First-principles data

## Al2Se3 [Cc, #9]
DD-RSH-CAM results
computed band gap by DD-RSH-CAM: 3.49 eV
experiment: band gap = 3.1 eV (α, monoclinic)

## Ba24In15BiP32 [P1, #1]
HSEsol results
volume: 29.4 Å³/atom

## V5Mn4Fe [R-3m, #166], (10-11)-oriented surface
r2SCAN results
surface energy: 2.49 J/m2

## LiCu4O5 [I4/m]
PBEsol results
shear modulus: 54 GPa
Young's modulus: 146 GPa

## CsHf2Te3Se [P21/m, #11]
r2SCAN+rVV10 results
formation energy: -1.22 eV/atom

## Er3Au3Sb4 [I-43d]
r2SCAN results
shear modulus: 44 GPa
Young's modulus: 113 GPa

## Rb3BiO [Cm, #8], (010)-oriented surface
r2SCAN+rVV10 results
surface energy: 0.33 J/m2

## Li2V4O11 [P-1, #2], (110)-oriented surface
r2SCAN+U+rVV10 results
surface energy: 0.31 J/m2

## Nb6In3C4 [P-6m2, #187]
r2SCAN results
Young's modulus: 263 GPa

## CaLaSbO [P4/nmm, #129], (001)-oriented surface
r2SCAN+rVV10 results
work function: 3.60 eV

## LaNbO4 [I41/amd, #141]
r2SCAN results
volume: 16.5 Å³/atom
experiment: LaNbO4 (C2/c): volume = 13.95 Å³/atom (diffraction)

## KZr2Nb2Ge2O [P4/nmm, #129]
r2SCAN results
formation energy: -1.13 eV/atom

## Y5Ni2 [C2/c, #15]
r2SCAN results
shear modulus: 18 GPa
Young's modulus: 48 GPa

## Sc2C [R-3m, #166]
r2SCAN+D4 results
density: 3.21 g/cm³
energy above competing phases: -66 meV/atom
states at Fermi level: 0.54 per eV per atom

## V2O5 [P4/n, #85]
r2SCAN+U+rVV10 results
exfoliation energy: 33.9 meV/Å²

## SrLaCu2Ge2N2 [P4mm]
r2SCAN results
shear modulus: 54 GPa
Young's modulus: 138 GPa